{"compound": "BAl2PAs2", "space_group": "P3m1", "method": "GGA-PBEsol", "remark": "without LO-TO splitting", "highest zone-center phonon frequency [cm⁻¹]": 630}
{"compound": "WRu2Ag", "space_group": "Fm-3m", "method": "GGA-PBEsol", "remark": "without LO-TO splitting", "highest zone-center phonon frequency [cm⁻¹]": 230}
{"compound": "Pb2CdSTe2", "space_group": "P-3m1", "method": "GGA-PBEsol", "remark": "without LO-TO splitting", "highest zone-center phonon frequency [cm⁻¹]": 186}
{"compound": "Ga3P2As", "space_group": "P3m1", "method": "GGA-PBEsol", "remark": "without LO-TO splitting", "highest zone-center phonon frequency [cm⁻¹]": 365}
{"compound": "Hf2CuAl", "space_group": "P4/mmm", "method": "r²SCAN", "remark": "without LO-TO splitting", "highest zone-center phonon frequency [cm⁻¹]": 294}
{"compound": "IrPtSi2", "space_group": "P4/mmm", "method": "PET-OMat-S (machine-learned potential)", "remark": "without LO-TO splitting", "highest zone-center phonon frequency [cm⁻¹]": 353}
{"compound": "TiMo2", "space_group": "I4/mmm", "method": "GGA-PBEsol", "remark": "without LO-TO splitting", "highest zone-center phonon frequency [cm⁻¹]": 264}
{"compound": "NiTi2", "space_group": "P-3m1", "method": "MEAM (force field)", "remark": "without LO-TO splitting", "highest zone-center phonon frequency [cm⁻¹]": 241}
{"compound": "zinc-blende indium phosphide", "system": "-1% strain applied along the [111] axis", "method": "PET-OMat-S+D3(BJ) (machine-learned potential)", "remark": "without LO-TO splitting", "highest zone-center phonon frequency [cm⁻¹]": 299, "measured": "unstrained InP (zinc blende, F-43m): highest zone-centre phonon 305 cm⁻¹ (single crystal, 300 K, Raman scattering)"}
{"compound": "HfMoVC2", "space_group": "R3m", "method": "r²SCAN", "remark": "without LO-TO splitting", "highest zone-center phonon frequency [cm⁻¹]": 668}
{"compound": "hexagonal close-packed yttrium", "method": "PET-OMAD-S (machine-learned potential)", "remark": "without LO-TO splitting", "highest zone-center phonon frequency [cm⁻¹]": 122}
{"compound": "hexagonal close-packed ruthenium", "system": "at p = 6 GPa", "method": "DFT-LDA", "remark": "without LO-TO splitting", "highest zone-center phonon frequency [cm⁻¹]": 281}
{"compound": "Au3Pb", "space_group": "Pm-3m", "method": "vdW-DF", "remark": "without LO-TO splitting", "highest zone-center phonon frequency [cm⁻¹]": 106}
{"compound": "TaNb2", "space_group": "Fd-3m", "method": "r²SCAN", "remark": "without LO-TO splitting", "highest zone-center phonon frequency [cm⁻¹]": 352}
{"compound": "Sr2PI", "space_group": "R-3m", "method": "GGA-PBEsol", "remark": "without LO-TO splitting", "highest zone-center phonon frequency [cm⁻¹]": 225}
{"compound": "Cu3TaSe4", "space_group": "P-43m", "method": "GGA-PBEsol", "remark": "without LO-TO splitting", "highest zone-center phonon frequency [cm⁻¹]": 279}